compound, space group, method, remark, static dielectric constant ε0, experimental value
zincblende copper(I) chloride, -, B3LYP, -, 7.9, static permittivity 7.9 (γ)
barium pentatitanate, P2_1/c, PBE, -, 68.0, "static permittivity 42 (ceramic, microwave frequency, sintered at 1120 C)"
2H-tin disulfide, -, LDA, -, 16.1, "static permittivity 6.2 (along c, infrared reflectivity)"
3C-SiC, F-43m, PBE0, -, 9.5, "static permittivity 9.72 (cubic, 298 K, infrared)"
Ag2Mo2O7, P-1, PBEsol, -, 21.1, "static permittivity 13.3 (ceramic, microwave, sintered at 460 C)"
gadolinium aluminate perovskite, Pnma, PBEsol, on the crystal relaxed again in that, 19.8, "static permittivity 18 (perovskite, ceramic, at microwave frequency)"
magnesium thiogallate, C2/c, r2SCAN+D4, -, 9.2, -
cubic scandium oxide, Ia-3, r2SCAN0, -, 13.6, static permittivity 14